Computed values

Mo2PdIr5 (space group Amm2) / PET-OMAD-S (machine-learned potential) / volume: 14 Å³/atom
ZnCN2 (space group R-3m) / LDA / volume: 10 Å³/atom [lab value: ZnCN2 (I-42d): volume 13.16 Å³/atom (293 K, diffraction)]
BaMgS2O8 (space group #164) / MS-B86bl / electron effective mass: 0.52 m_e
Li2CN2 (space group R-3m) / PBEsol on HSE06 bands + spin-orbit coupling / electron mobility at 300 K (mean over directions): 74.91 cm²/(V s) / electron mobility at 300 K (in the basal plane): 96.42 cm²/(V s) / electron mobility at 300 K (along c): 31.89 cm²/(V s)
CdZnS2 (space group #160), -2.4% [0001] uniaxial strain, lateral dimensions fixed / r²SCAN / calculated band gap: 1.9 eV
GaVO4 (space group #216) / r²SCANh+SOC / calculated band gap: 4.9 eV
W2Si3C5 (space group #156) / GGA-PBEsol / formation energy: 0.2 eV/atom
Mg2SnZnO4 (space group #25) / PBEsol+D3 / volume: 12 Å³/atom
ZnMnF6 (space group #148) / PBEsol+U+SOC / magnetic moment: 0.4 μB/atom [lab value: saturation moment per atom 0.359 μB (LiSbF6 type, 4.2 K, magnetization vs 1/H)]
ZrTiNSe (space group R3m) / GGA-PBEsol / elastic constant C13: 119.0 GPa / elastic constant C33: 323.9 GPa / elastic constant C44: 118.0 GPa / Drude plasma energy (mean over directions): 4.448 eV / Drude plasma energy (in the basal plane): 4.536 eV / Drude plasma energy (along c): 4.266 eV
Cs2SrFeO6 (space group #225) / r²SCAN (remark: not the ground state; doubtful) / lowest optical phonon at the zone centre (negative if imaginary): -1188 cm⁻¹
SnSi3O8 (space group #71) / revTPSS (remark: doubtful: it includes the strain energy of another functional's geometry) / formation energy: -2.4 eV/atom
TiW (space group #65) / LDA / density of states within about 0.2 eV of the Fermi level: 1.309 states/eV per atom / mean Fermi velocity: 4.327 10⁵ m/s / Drude plasma energy (mean over directions): 7.292 eV / resistivity times mean free path, ρλ (mean over directions): 4.887 10⁻¹⁶ Ω m²
Ta2NbSn2 (space group #127) / PET-OMAD-S (machine-learned potential) (remark: doubtful: the cell is unstable against strain in DFT) / elastic constant C11: -84.47 GPa / elastic constant C12: 435.0 GPa / elastic constant C13: 120.4 GPa / elastic constant C33: 198.7 GPa / elastic constant C44: 90.90 GPa
In4GaPAs4 (space group #44), -2.4% axial strain in the [010] direction / HSE / volume: 26 Å³/atom
LaAu4Ag2 (space group I4/mmm) / GGA-PBEsol / formation energy: -0.4 eV/atom